Computed values

trigonal YGaN2 (space group P3m1, trigonal), ε_biax = +1.2% in the (0001) plane by GGA-PBEsol (remark: doubtful) => static k value 15.0
zinc-blende ZnS (space group F-43m), at 6 GPa by GGA-PBEsol => static k value 8.3; vs measured: ZnS (cubic, F-43m) at ambient pressure: static permittivity = 8.32
3C-aluminum nitride by GGA-PBE => static k value 8.7; vs measured: AlN (F-43m): static permittivity = 8.07 (film, from the ellipsometric dielectric function)
tetragonal ordered Mg0.5Zn0.5O (space group P-4m2, tetragonal) by r²SCAN => static k value 7.0
CdI2-type magnesium iodide by PBE+D3(BJ) => static k value 7.5
trigonal ordered In0.5Sc0.5N (space group P3m1, trigonal), at a pressure of 3 GPa by GGA-PBEsol => static k value 12.8
4H-ZnSe (space group P63mc) by GGA-PBEsol (remark: doubtful) => static k value 10.1; vs measured: ZnSe (cubic, F-43m): static permittivity = 9.1 (300 K)
ZrO2 (space group P42/nmc) by GGA-PBEsol => static k value 50.0; vs measured: static permittivity = 26 (tetragonal, ceramic, 298 K, at 100 kHz)
SiGe3C4 (space group P-43m) by GGA-PBEsol => static k value 10.9
Ca2SbCl (space group P3m1) by GGA-PBEsol => static k value 11.1
GeSiC2 (space group P-6m2) by PBEsol+D3(BJ)-ATM => static k value 21.1
cubic lithium sulfide, under biaxial strain of +2% in the (001) plane, other dimensions fixed by AM05 => static k value 8.2
trigonal Al5InSb6 (space group P31m, trigonal), ε_biax = -2% in the (0001) plane by DFT-LDA (remark: doubtful) => static k value 13.2
orthorhombic zirconium silicate (ZrSiO4) (space group Cmmm, orthorhombic) by GGA-PBE => static k value 33.5; vs measured: ZrSiO4 (zircon, I41/amd): static permittivity = 12 (ceramic, approximate value)
trigonal calcium metaantimonate (CaSb2O6) (space group P-31m, trigonal), keeping the PbSb2O6 lattice by r²SCAN => static k value 11.6
orthorhombic InGaAlP3 (space group Imm2, orthorhombic), ε_biax = -1% in the (001) plane by GGA-PBE => static k value 12.6
cubic hafnium silicate (HfSiO4) (space group F-43m, cubic), ε_biax = -1.5% in the (001) plane by GGA-PBE => static k value 3.9; vs measured: unstrained HfSiO4 (amorphous): static permittivity = 15
rhombohedral Be2Zn3S4Se (space group R3m, rhombohedral) by r²SCAN => static k value 8.4
rhombohedral ScCuO2, at a pressure of 3 GPa by GGA-PBEsol => static k value 13.0
Li2NbBiO6 (space group R3) by GGA-PBEsol => static k value 20.3
SnSi4C5 (space group I-4m2), +1.8% shear strain between [100] and [001] by GGA-PBE (remark: doubtful) => static k value 11.3
rhombohedral aluminum carbide by GGA-PBEsol => static k value 17.2
zinc telluride (ZnTe), ε = -4.5% along [110], all other strain components zero by GGA-PBE (remark: doubtful) => static k value 11.4; vs measured: unstrained ZnTe (zincblende, F-43m): static permittivity = 10.4
alpha-quartz silica (space group P3221, trigonal), ε_biax = +1% in the (0001) plane by GGA-PBEsol => static k value 4.6; vs measured: unstrained SiO2 (quartz, P3121): static permittivity = 4.52